First-principles data

r2SCAN+D3 predicts that lanthanum oxide bromide (P4/nmm) has a ΔEf of -3.33 eV/atom.
LAK predicts that Heusler Pd2SnZr has a ΔEf of -0.61 eV/atom.
HSE06, corrected for spin-orbit coupling predicts that Tl2Cu2SnS4 (Ibam) has a calculated band-gap energy of 1.14 eV. Measurements on it find a band gap of 1.4 eV (powder).
PBE predicts that antifluorite sodium monosulfide has a volume of 23.6 Å³ per atom. Experiment gives it a volume of 23.39 Å³/atom (diffraction).
r2SCAN+U predicts that spinel cadmium dichromium tetraoxide (remark: without LO-TO splitting) has a highest optical phonon frequency at Γ of 692 cm⁻¹. Experimentally, it has a highest zone-centre phonon of 647 cm⁻¹ (cubic spinel, single crystal, 290 K, Raman scattering).
HSE06 gives Lu5Si3 (P63/mcm) a volume of 22.6 Å³ per atom. As measured, it has a volume of 22.35 Å³/atom (diffraction).
HSE06 predicts that Ge2Na2S6Zn (Cc) has a volume of 24.0 Å³ per atom. In experiments on it, the volume is 22.68 Å³/atom (293 K, diffraction).
PBE+U gives Mn2SiO4 (Pnma) a K0 of 113 GPa. When it is measured, the bulk modulus is 131 GPa (olivine).
G0W0 from HSE06 predicts that trinickel tellurate (R3) (after r2SCAN+U structural relaxation) has a calculated band-gap energy of 4.01 eV. Experimentally, it has a band gap of 2.6 eV (single crystal, optical transmittance).
r2SCAN gives CoF2 (P42/mnm) a volume of 11.5 Å³ per atom. In the lab, CoF2 (P42/mnm) shows a volume of 11.69 Å³/atom (diffraction).
RPA predicts that baryte (barium sulphate) (using the r²SCAN-relaxed structure) has a K0 of 57 GPa. As measured, it has a bulk modulus of 58.8 GPa (barite, single crystal, 298 K, Reuss value from single-crystal elastic constants).
r2SCAN+rVV10 gives rocksalt yttrium monoantimonide (Fm-3m) a volume of 29.6 Å³ per atom. As measured, it has a volume of 29.28 Å³/atom (diffraction).